Simulation summary

When CeVO4 (I41/amd) is measured, the bulk modulus is 125 GPa (zircon, powder, 300 K, high-pressure synchrotron XRD). With PBE+U, Reuss's bound, as under hydrostatic pressure, we obtain for tetragonal cerium(III) vanadate in I41/amd, #141 a bulk modulus of 89 GPa.
With optB86b-vdW, we obtain for BGO (bismuth orthogermanate) a bulk modulus of 58 GPa.